r²SCAN run on Mn2CoSn (space group F-43m), Cr_Mn center (next to 4 Mn and 4 Sn), 1/16 substitution (remark: doubtful: the run may have ended in a false, metastable or unconverged electronic or spin state) finished: unit-cell parameter a = 6.199 Å, ⟨d⟩ from the doped site to its 8 NNs = 2.684 Å, relative change in volume per atom = -0.232 %
mBEEF run on Hf2Rh6C (space group Fm-3m), neutral v_C center, 36-site supercell finished: density of electronic states g(E) within roughly 0.4 eV on either side of the Fermi level = 0.569 states/eV per atom
HSE run on (11-20)-oriented Ni2CuAl4 surface (space group R-3m), 4.1-Å-thick slab finished: WF = 4.67 eV
PBEsol+DMFT run on Ni2Pt2Al3Si5 (space group Fmm2) finished: maximum dynamically screened moment of a d shell in the paramagnetic state = 0.024 μ_B, largest instantaneous d-shell magnetic moment = 0.957 μ_B, effective mass enhancement = 1.023
GGA-PBEsol run on SrFeCoSi2 (space group I-4m2) (remark: without LO-TO splitting) finished: top zone-centre optical mode = 421 cm^-1
HSE run on TiIr6Rh (space group Fm-3m), Fe_Rh center, 1/4 substitution finished: density of electronic states g(E) within roughly 0.4 eV on either side of the Fermi level = 0.580 states/eV per atom, electron spin polarization in an energy window around EF = -10.00 %, maximum spin magnetic moment on a single atom = 3.576 μ_B
rMS-RPBEl run on LiFePO4 (lithium iron(II) phosphate) (space group Cmcm) finished: maximum spin magnetic moment on a single atom = 3.669 μ_B [experiment: LiFePO4 (olivine, Pnma): ordered moment 3.93 μB (single crystal, for Fe, 10 K, single-crystal neutron diffraction)]
r²SCAN+rVV10 run on Sc4Co2Cu (space group R-3m), (10-11) surface, 11.2 Å film finished: surface formation energy = 1.86 J/m²